## beta-AuSe, neutral Se antisite on the Au site (SeAu) (2-fold site), in the selenium-rich limit, using a cell of 36 atoms
r2SCAN+D3(BJ) results
remark: doubtful: it includes the strain energy of another functional's geometry
defect formation energy: 0.65 eV

## NiTiGe2 (Pmn21)
PBEsol results
unit-cell parameter a: 3.872 Å
lattice parameter b: 5.763 Å
lattice constant c: 5.123 Å
density: 7.315 g cm⁻³
average nearest-neighbour interatomic distance: 2.442 Å
minimum nearest-neighbour distance: 2.403 Å

## Sn4S3Se3Te2 (Pm)
HSE06 results
theoretical band gap: 0.00 eV

## Be5Cd (R32)
PBEsol results
density of states within about 0.4 eV of the Fermi energy: 0.083 states/eV per atom
Drude plasma energy ħω_p averaged over directions: 4.921 eV
basal-plane Drude plasma energy ħω_p: 5.250 eV
Drude ħω_p (c-axis component): 4.188 eV
direction-averaged ρλ: 22.96 10⁻¹⁶ Ω m²
basal-plane ρλ: 20.36 10⁻¹⁶ Ω m²

## (0001) ilmenite-type MgSiO3 surface, 13.7 Å thin film
PBEsol+D3 results
ionization potential (IP): 4.95 eV

## (010) HgCd5S6 surface (Cm), 18.9 Å thin film
PBE0@PBE results
ionization potential (IP): 6.85 eV

## AlCoMnSi (F-43m), As atom occupying a Si lattice site (AsSi), 1/8 substitution
PBEsol results
substitution energy: 1.13 eV

## AlNa3P2 (Ibam), Te atom occupying a P lattice site (TeP), 6.25% Te doping
PBEsol results
remark: doubtful: the moment doesn't fit the electron count, so bands are partly filled on this k-mesh
total magnetic moment per cell: 0.501 μB
maximum local spin moment: 0.023 μB

## LiNO3 (R-3c)
LDA results
unit-cell parameter a: 4.590 Å
lattice constant c: 14.32 Å
density: 2.629 g cm⁻³
average nearest-neighbour interatomic distance: 1.409 Å
average O nearest-neighbor distance: 1.244 Å
experiment: a = 4.68, c = 15.23 Å (G0_1 type), density 2.38 g/cm³ (given as specific gravity)

## Al2CoO4 spinel
vdW-DF results
maximum local spin moment: 2.578 μB
experiment: ordered moment 1.9 μB (spinel, for Co, 3 K, neutron powder diffraction)

## CdZn5Mg2O8 (P1)
r²SCAN results
orientationally averaged effective hole mass (harmonic average): 0.805 mₑ
excess enthalpy over a mechanical mixture of Cmc21 MgZn3O4 and Cmc21 MgCd3O4: 13.12 meV/atom

## ilmenite TiCoO3
PBEsol+U results
theoretical band gap: 1.53 eV
experiment: band gap 2.28 eV